Computed values

AlB2-type YSi2 by PBEsol (remark: without LO-TO splitting) => highest phonon wavenumber at q = 0 (without LO–TO splitting) 417 1/cm
BeCu2I4 in I-42m by GFN1-xTB (tight binding) => directionally averaged hole effective mass (harmonic mean) 0.878 mₑ, Hill shear modulus 14.29 GPa, polycrystalline Young's modulus (Hill) 36.29 GPa, elastic constant C11 36.03 GPa, elastic constant C12 17.21 GPa
SnPbGe2 in Pmc21, -0.8% biaxial strain in the (001) plane by PET-OMAD-S (machine-learned potential) => lowest zone-center optical phonon frequency (negative if imaginary) 19.09 1/cm
chalcopyrite AgAlS2 by r²SCAN => formation energy per atom -0.92 eV atom⁻¹
monoclinic MgAg2SnSe3Te in Cm by PBEsol => Hill shear modulus 12.53 GPa, polycrystalline Young's modulus (Hill) 34.62 GPa, Poisson's ratio (Hill) 0.381, longitudinal wave speed c_L in a polycrystal 3.495 km/s, v_t (polycrystal) 1.532 km/s, θ_D from elastic constants 169.4 K
tetragonal Si2CGe in I-42d, -2.25% biaxial strain parallel to (001) by r²SCAN => a 4.859 Å, unit-cell parameter c 9.803 Å, ρ 4.041 g cm⁻³, average nearest-neighbor distance 2.031 Å, shortest Ge–neighbor distance in the first coordination shell 2.327 Å, longest center-to-vertex distance in the Ge coordination polyhedron 2.327 Å
tetragonal CsLiCdSe2 in I-4m2 by PET-OMat-S (machine-learned potential) => V/N 29.7 A^3/atom
tetragonal YLuNi2Sb2 in P-4m2 by PBEsol => average lattice thermal conductivity at 300 K 6.649 W/m-K, κ_L perpendicular to c at 300 K 6.771 W/m-K, c-axis phonon thermal conductivity κ_ph at T = 300 K 6.404 W/m-K, lattice thermal conductivity (κ_xx + κ_yy + κ_zz)/3 at 300 K with one isotope per element 6.747 W/m-K
cubic TiCo2Ge in Fm-3m, +1% biaxial strain parallel to (110) by PBEsol => V/N 12.1 A^3/atom
tetragonal Ti4GaSi in I422 by PBEsol => elastic constant C33 262.8 GPa, elastic constant C44 105.1 GPa, Poisson's ratio (Hill) 0.250, longitudinal wave speed c_L in a polycrystal 6.906 km/s, v_t (polycrystal) 3.987 km/s, θ_D from elastic constants 527.4 K
monoclinic Ba2CaPbTe4 in P2/m by r²SCAN => formation energy per atom -1.64 eV atom⁻¹
monoclinic Y2GaSi2 in C2/m by r2SCAN-L => density of states within about 0.4 eV of the Fermi energy 0.444 states/eV per atom
rutile SnO2 in P42/mnm, +3% biaxial strain in the (100) plane, other dimensions held by LDA => strain-induced change in total energy 29.45 meV per atom, direction-averaged in-plane stress σ_ip (positive for tension) 11.94 GPa
rhombohedral Ba3Lu4O9 in R32, -2% biaxial strain parallel to (0001) by SevenNet-0 (machine-learned potential) => V/N 15.9 A^3/atom [expt.: unstrained Ba3Lu4O9 (R3): volume = 16.24 Å³/atom (diffraction)]
cubic Ba2InBiO6 in Fm-3m by HSE06 => calculated direct gap E_g,dir 1.013 eV
orthorhombic AlGa4N3O3 in Pmm2 by r2SCAN50 => calculated bandgap energy 7.17 eV